DFT results

SiTa (P6$_{3}$/mmc) (under 3 GPa) was studied in LDA, where its atomic volume equals 19.6 A^3/atom.
Within PET-OMAD-S (machine-learned potential), CGe$_{2}$Si (Cm) is found to have an atomic volume of 17.3 A^3/atom.
CoFe$_{2}$Ni (P4/mmm) (uniaxial strain ε = -0.5% along [001]) was studied in PET-OMat-S (machine-learned potential), where its strain energy per atom equals 0.124 meV per atom and its uniaxial stress (+ tensile, − compressive) equals -0.689 GPa.
Within rSCAN, BiPd (P6$_{3}$/mmc) is found to have an atomic volume of 22.7 A^3/atom. In the lab, it shows a volume of 22.04 Å³/atom (diffraction).
An isolated sheet of SeTeW was studied in LDA (remark: doubtful), where its ionization energy equals 5.57 eV.
Within PBEsol, CdMg$_{3}$Se$_{6}$Zn$_{2}$ (P3m1) (lattice parameters set to Mg$_{3}$CdZn$_{2}$S$_{6}$ values) is found to have a directionally averaged hole effective mass (harmonic mean) of 0.449 m_0.
Al$_{2}$GaInN$_{4}$ (P$\bar{6}$m2) (under 6 GPa) was studied in r2SCAN+D3(BJ)-ATM+SOC, where its directionally averaged hole effective mass (harmonic mean) equals 0.595 m_0.
A sheet of GeSb2S2Te2 (+1.6% biaxial strain in its plane) was studied in LDA (remark: doubtful), where its ionization energy equals 6.48 eV.
Within LDA, an isolated sheet of Ge$_{2}$SeTe (ε$_{biax}$ = +2% in plane) is found to have an electron effective mass of 0.16 m_0.
Within PBE, Y2GaPb2As (Amm2) (on the lattice of Y2GaSn2As) is found to have a DOS within ~0.2 eV of E$_{F}$ of 0.388 states/eV per atom.
rutile O$_{2}$Sn ((001) biaxial strain, ε = -2%) was studied in PBE, where its cell length a equals 4.735 Å, its c lattice constant equals 3.290 Å, its ρ$_{calc}$ equals 6.784 g/cm³, its mean NN distance equals 2.054 Å, its shortest Sn nearest-neighbour distance equals 2.054 Å and its longest Sn–neighbour distance in the first coordination sphere equals 2.093 Å. When unstrained O2Sn (cassiterite, P42/mnm) is measured, the density is 7 g/cm³ (synthetic). When unstrained O2Sn (tetragonal, P42/mnm) is measured, a = 4.737, c = 3.186 Å.
Within GFN1-xTB (tight binding), Mo$_{4}$SSe$_{7}$ (P3m1) (remark: doubtful: it relaxed to a cell whose proportions differ from the given one's by over 8%) is found to have an atomic volume of 20.0 A^3/atom.
Ba$_{2}$CdH$_{8}$Sn (P4mm) ((001) biaxial strain, ε = -3%) was studied in PBE+D3(BJ), where its perpendicular strain ε$_{⊥}$ along the (001) normal equals 3.421 %.
SnSi2CGe2 (P3m1) (-3% uniaxial strain along [0001]) was studied in r2SCAN, where its mean strain normal to the load axis equals 0.579 %.
Within PET-OMAD-S (machine-learned potential), CGe$_{3}$Si$_{2}$ (Cm) is found to have a formation enthalpy of 0.36 eV/atom.
Mg3CdO4 (Cm) was studied in LDA, where its electron effective mass equals 0.29 m_0.
Within SevenNet-l3i5 (machine-learned potential), Cd$_{3}$HgS$_{3}$Se (Pm) (uniaxial strain ε = +3% along [001]) is found to have an atomic volume of 27.6 A^3/atom.
MgO$_{3}$Zn$_{2}$ (Imm2) ((001)-plane biaxial strain: +3%, cell clamped out of plane) was studied in mBJ, where its calculated smallest direct gap equals 3.114 eV. In experiments on MgO3Zn2 (alloy, P63mc), the band gap is 3.99 eV (film, optical transmission).
CoPtNi2Si4 (P21/m) (+1.6% biaxial strain in the (001) plane) was studied in GFN1-xTB (tight binding) (remark: doubtful: it relaxed to a cell whose proportions differ from the given one's by over 8%), where its strain energy per atom equals 3.629 meV per atom and its average in-plane stress (tensile positive) equals 2.534 GPa.
Within PBE, AlFeLa$_{2}$O$_{6}$ (I4/m) (remark: doubtful: the run may have ended in a false, metastable or unconverged electronic or spin state) is found to have a magnetic moment of 0.26 Bohr magnetons per atom.
Within PET-OMAD-S (machine-learned potential), Al$_{10}$MoW (P312) is found to have a lowest zone-center optical phonon frequency (negative if imaginary) of 127.1 cm^-1.
Within r2SCAN, CN$_{4}$Nb$_{5}$ (R$\bar{3}$m) (under 20 GPa) is found to have a cell length a of 3.077 Å, a c lattice constant of 37.56 Å, a ρ$_{calc}$ of 8.612 g/cm³, a mean NN distance of 2.159 Å, a shortest N nearest-neighbour distance of 2.155 Å and a longest N–neighbour distance in the first coordination sphere of 2.224 Å.
Within PBEsol, AsI$_{2}$KSr$_{2}$ (P$\bar{6}$m2) (remark: doubtful) is found to have a static dielectric constant of 10.1.
MoTi (Cmmm) (-2.4% axial strain along [010] at fixed cross-section) was studied in SevenNet-l3i5 (machine-learned potential), where its strain energy per atom equals 7.345 meV per atom and its uniaxial stress (+ tensile, − compressive) equals -6.231 GPa.
Within GFN1-xTB (tight binding), Al5InAs3P3 (P1) is found to have an atomic volume of 22.1 A^3/atom.
Within MACE-MPA-0 (machine-learned potential), CZr$_{3}$ (R$\bar{3}$c) (remark: without LO-TO splitting) is found to have an ω$_{max}$(Γ) of 458 cm^-1.
An isolated sheet of Hg$_{2}$MoO$_{4}$ was studied in PBE, where its ionization energy equals 6.99 eV.
Within PET-OMat-S (machine-learned potential), As$_{4}$Ba$_{4}$MgZn (I222) (remark: without LO-TO splitting) is found to have an ω$_{max}$(Γ) of 263 cm^-1.
MoN$_{2}$Zr (P$\bar{3}$m1) (under 5 GPa) was studied in PBE+SOC (remark: doubtful), where its DOS within ~0.2 eV of E$_{F}$ equals 0.308 states/eV per atom.
Ni$_{3}$PdSi$_{4}$ (Pm) was studied in PBEsol, where its formation enthalpy equals -0.58 eV/atom.
Within PBEsol, zinc blende BP (uniaxial strain ε = -1.5% along [111]) is found to have a static dielectric constant of 9.5. Experiment gives unstrained BP (cubic, F-43m) a static permittivity of 11 (298 K).
NbO$_{8}$Sc$_{2}$Ta (C2) was studied in PBE, where its ρ$_{calc}$ equals 6.019 g/cm³, its mean NN distance equals 1.946 Å, its cell length a equals 6.826 Å, its unit-cell parameter b equals 10.73 Å, its c lattice constant equals 4.972 Å and its β (conventional cell) equals 131.9 °.